| Formula | Space group | System | Method | Remark | Result | experimental value |
|---|---|---|---|---|---|---|
| NiW$_3$ | Fm$\bar{3}$m | - | AM05 | - | cell volume per atom 14.5 Å3/atom | - |
| GaBr$_2$I | C2/m | - | rev-vdW-DF2 | without LO-TO splitting | highest phonon wavenumber at q = 0 (without LO–TO splitting) 215 1/cm | - |
| Sr2PtAl | R3m | +2.4% biaxial strain in the (0001) plane | HSE06 | - | theoretical energy band gap 0.00 eV | - |
| PdPtS$_4$ | Pca2$_1$ | at the lattice parameters of PdPtSe$_4$ | PBEsol | doubtful: a control may not isolate what it is meant to, or may not be quite as described | electronic density of states near the Fermi level (within about 0.4 eV) 0.575 states/eV per atom | - |
| Sr4Ir4Ga2PbGe | I4mm | - | SCAN | doubtful: it includes the strain energy of another functional's geometry | formation enthalpy -0.52 eV per atom | - |
| TiHfCN | P4/mmm | - | PBEsol | - | c$_{13}$ 107.2 GPa; c$_{33}$ 569.1 GPa; c$_{44}$ 173.6 GPa; Poisson's ratio (Hill) 0.206; polycrystalline longitudinal sound velocity 7.487 km/s; transverse elastic wave velocity in the polycrystal 4.557 km/s | TiHfCN (alloy, Fm-3m): Poisson's ratio = 0.21 (sound velocity) |
| Hf2SnS4Se2 | P3m1 | at 0.5 GPa | r2SCAN+D3(BJ) | - | reciprocal of the direction-averaged inverse hole effective mass 0.342 m_0 | - |
| Hf3Ta2C3N2 | I4/mmm | - | PBEsol | - | cell volume per atom 11.4 Å3/atom | - |
| MgNi2Ga | Fm-3m | - | MS1 | - | formation enthalpy -0.33 eV per atom | - |
| C$_6$FI$_2$N$_3$O$_6$ | C2 | at a pressure of 2 GPa | HSE06+D3 | - | cell volume per atom 14.6 Å3/atom | - |
| neptunium | P4/nmm | biaxially strained by +1.2% in the (001) plane | SOGGA11 | - | cell volume per atom 16.9 Å3/atom | unstrained Np (Pnma): volume = 19.22 Å³/atom (diffraction) |
| Ti2RuNiSb2 | I-42d | - | BLYP | doubtful: it includes the strain energy of another functional's geometry | formation enthalpy -0.45 eV per atom | - |
| CH$_6$F$_6$N$_3$As | R$\bar{3}$m | - | LDA | - | electron effective mass 1.10 m_0 | - |
| YAl | Cmcm | - | HSE06 | doubtful: it relaxed to a cell whose proportions differ from the given one's by over 8% | theoretical energy band gap 0.00 eV | - |
| Ag2CdSiS2Se2 | C2 | - | HSE06 | - | theoretical energy band gap 1.76 eV | - |
| Ba3NiRu2Ir3As6 | F222 | - | HSE06 | - | electronic density of states near the Fermi level (within about 0.4 eV) 0.435 states/eV per atom | - |
| YHfTaO6 | P-31c | - | PBE0 | - | cell volume per atom 13.1 Å3/atom | - |
| Ti$_2$W$_2$Co$_2$NiPt | Cmmm | - | SevenNet-0 (machine-learned potential) | - | lowest zone-centre optic mode frequency (negative when imaginary) 59.47 1/cm | - |
| C$_{10}$H$_9$BrClNO$_2$ | P2$_1$ | - | r2SCAN+D3(BJ) | - | cell volume per atom 10.5 Å3/atom | volume = 10.69 Å³/atom (110 K, diffraction) |
| silver(II) hexafluoroantimonate | P$\bar{1}$ | - | vdW-DF2 | - | formation enthalpy -2.12 eV per atom | - |
| cubic copper(I) nitride | - | biaxially strained by -0.8% in the (110) plane | r²SCAN | - | E$_{strained}$ − E$_{unstrained}$ 0.953 meV per atom; mean in-plane stress (negative in compression) -1.419 GPa | - |
| L12 Pt$_3$Sn | - | +3.6% [110]/[001] shear strain | r²SCAN | - | ⟨d$_{NN}$⟩ 2.810 Å; d$_{min}$(Pt–first shell) 2.810 Å; longest Pt bond length in the first coordination shell 2.883 Å | - |
| NbReSTe3 | No. 156 | - | HSE06 | - | theoretical energy band gap 0.00 eV | - |
| FeCo$_2$Ge | P4/mmm | - | PBEsol | - | c$_{12}$ 91.06 GPa; c$_{13}$ 197.5 GPa; c$_{33}$ 267.8 GPa; c$_{44}$ 127.6 GPa; maximum spin magnetic moment on a single atom 2.692 μB; MCA energy (positive for easy-axis anisotropy) -0.050 meV per atom | - |